| Crystal | Symmetry | Case | Functional | Remark | Result | measured |
|---|---|---|---|---|---|---|
| TaCoO3 | R-3, No. 148 | - | PBEsol | doubtful: the gap is so narrow that the bands may be inverted | direction-averaged hole mass mh (harmonic mean) 6.484 mₑ | - |
| Sr4SbCl5 | Immm, No. 71 | - | HSE06 | - | calculated energy gap 2.06 eV | - |
| Y3MgC | Pm-3m, No. 221 | +2% [110] uniaxial strain | HSE06 | - | calculated energy gap 0.00 eV | - |
| Ru3Mo3Al2 | R32 | - | PBEsol | - | bulk modulus B 245 GPa | - |
| Au2Cu3 | I4/mmm | - | LAK | - | average DOS within approximately ±0.2 eV of the Fermi level 0.271 states/eV per atom | - |
| HfCdCu2Se2Te2 | Fmm2, No. 42 | - | PBEsol | - | average electron effective mass 0.58 mₑ | - |
| HgMgSi2P4 | I-4, No. 82 | - | PET-MAD-S 1.6+D3(BJ) (machine-learned potential) | - | VRH shear modulus G 39.47 GPa; Hill-averaged Young's modulus 101.6 GPa; stiffness matrix element C11 119.5 GPa; stiffness matrix element C12 63.11 GPa; stiffness matrix element C13 62.67 GPa; stiffness matrix element C33 103.4 GPa | - |
| Sc2Ba3O7 | I4/mmm, No. 139 | - | r²SCAN | - | V/N 15.7 A^3/atom | - |
| ottemannite Sn2S3 | Pnma | -0.5% biaxial strain in the (001) plane | r²SCAN+rVV10 | - | lowest q = 0 optical phonon frequency ν_opt (minus sign if imaginary) 33.58 1/cm | - |
| Mg6CdZnS8 | P4/mmm | - | r²SCAN | - | average electron effective mass 0.20 mₑ | - |
| Sr2PtSe | P4/mmm | - | PBEsol | doubtful: two programs disagree under PBEsol | average electron effective mass 0.17 mₑ | - |
| WRuCu2 | Ama2 | - | PBEsol | - | enthalpy of formation 0.21 eV atom⁻¹ | - |
| GaPtLa2 | P4/mmm, No. 123 | - | PBEsol+SOC | - | ⟨vF⟩ 3.709 10⁵ m/s | - |
| Ca4AsSeSCl | I-4m2, No. 119 | - | mTASK | doubtful | direction-averaged hole mass mh (harmonic mean) 0.705 mₑ | - |
| TaNi | P4/nmm | - | HSE06 | - | average DOS within approximately ±0.2 eV of the Fermi level 0.406 states/eV per atom; ⟨vF⟩ 5.302 10⁵ m/s | - |
| CaGa2SiPN3 | Cm | - | r²SCAN | - | static dielectric constant 13.2 | - |
| GaNbTiC | P-3m1, No. 164 | - | PBEsol | - | V/N 13.8 A^3/atom | - |
| dhcp gold | - | - | PBEsol | - | lowest q = 0 optical phonon frequency ν_opt (minus sign if imaginary) 30.50 1/cm | - |
| CdNS3 | R-3, No. 148 | - | rVV10 | - | bulk modulus B 41 GPa | - |
| Ga3Pd2Sc3Si | P-62m, No. 189 | lattice parameters set to Sc3Pd2Al3Si values | PBEsol+DMFT | - | largest persistent d-electron local moment in the paramagnet 0.004 μ_B; instantaneous d-shell moment (maximum over sites) 0.758 μ_B; mass enhancement factor 1.003 | - |
| CuNiP2 | P-3m1, No. 164 | - | AM05 | - | V/N 12.9 A^3/atom | - |
| TiHfMg2N4 | P2/m, No. 10 | [001] axis strained by +1.5%, remaining dimensions unchanged | MN15-L | - | calculated Eg^dir 1.183 eV | - |
| Li3UO4 | I4/mmm | +1% uniaxial strain along [100] | r²SCAN | doubtful | lowest q = 0 optical phonon frequency ν_opt (minus sign if imaginary) 149.7 1/cm | - |
| gurimite (barium orthovanadate) | - | +0.75% [1-100] uniaxial strain | r²SCAN+D3(BJ)-ATM+SOC | - | calculated energy gap 4.18 eV | unstrained Ba3V2O8 (R-3m): optical gap 3.57 eV (powder, diffuse reflectance edge) |